DFT results

La5Sn3 (P63/mcm) was studied in DFT (PBE), where its cell volume per atom equals 34 Å3/atom. Ag2InSn (P-6m2) was studied in DFT (LDA), where its cell volume per atom equals 20 Å3/atom. Sr3MnPtO6 (R-3c, no. 167) was studied in DFT (r2SCAN), where its maximum atom-resolved spin moment equals 4.490 μB. C49 TiGe2 was studied in optB88-vdW, where its cell volume per atom equals 17 Å3/atom. As measured, TiGe2 (Fddd) has a volume of 15.97 Å³/atom (diffraction). Within PET-OMat-S (machine-learned potential), GaAlO3 (R3c) is found to have a cell volume per atom of 9 Å3/atom. Within DFT (PBE), Te2SeO9 (P-3m1, no. 164) (16 GPa) (remark: doubtful) is found to have a density of states within about 0.4 eV of the Fermi energy of 0.230 states/eV per atom. Al2O3 (R-3, no. 148) was studied in CHGNet 0.3.0 (machine-learned potential), where its Hill-averaged shear modulus GH equals 97.36 GPa, its Young's modulus (Voigt–Reuss–Hill average) equals 243.9 GPa, its C11 equals 371.0 GPa, its C12 equals 129.4 GPa, its C13 equals 64.38 GPa and its C33 equals 261.7 GPa. Experiment gives Al2O3 (phase not stated) a Young's modulus of 390 GPa (298 K). Experiment gives Al2O3 (trigonal, R-3c) a shear modulus of 163 GPa (polycrystal, 293 K). TaAl2 (Fm-3m) was studied in WC, where its density of states within about 0.2 eV of the Fermi energy equals 1.082 states/eV per atom and its Fermi-surface average of vF equals 3.585 10⁵ m/s.